Simulation summary

compound	symmetry	system	observed	functional	remark	result
ordered NiGe0.25Si0.75	Pm	+3.38% shear strain between [001] and [100]	-	optB88-vdW	-	DOS within ~0.2 eV of EF 0.308 states/eV per atom; strain energy per atom 5.383 meV per atom; shear component of the stress tensor 3.990 GPa
In4P2AsSb	R3m	+1.6% biaxial strain in the (0001) plane	-	LAK	-	strain energy per atom 5.075 meV per atom; average in-plane stress (σxx + σyy)/2 (tensile > 0) 1.748 GPa
Ga4Al2P5Sb	Cm	-0.8% biaxial strain in the (010) plane	-	PBEsol	doubtful	conduction-band effective mass 0.37 m0
cubic PbTiO3	-	at 12 GPa	PbTiO3 (P4mm) at ambient pressure: volume = 12.63 Å³/atom (diffraction)	PW91	-	volume 12 Å3/atom
ordered Hf0.5Zr0.5N	P3m1	at 12 GPa	-	r2SCAN	-	volume 11 Å3/atom
BaSrNb2O6	P4/mmm	-	-	LDA	-	DOS within ~0.2 eV of EF 0.237 states/eV per atom
BiNbSe4	P-6m2	-	-	PBE+D3(BJ)	-	DOS within ~0.2 eV of EF 0.839 states/eV per atom
P	-	2D sheet	-	HSE06@PBE	-	electron affinity (EA) 4.0 eV
Mg2TiGeO6	R3	-	-	LAK	doubtful: it includes the strain energy of another functional's geometry	ΔHf -2.8 eV per atom
Sr2SnRuO6	I4/m	-	-	MACE-MPA-0 (machine-learned potential)	without LO-TO splitting	highest-frequency Γ mode without LO–TO splitting 681 cm⁻¹
Mg5In2	C2/m	+3% biaxial strain in the (100) plane	-	PBEsol	doubtful	strain energy per atom 8.407 meV per atom
In2AsN	P-4m2	-1% biaxial strain in the (001) plane	-	vdW-DF	-	volume 24 Å3/atom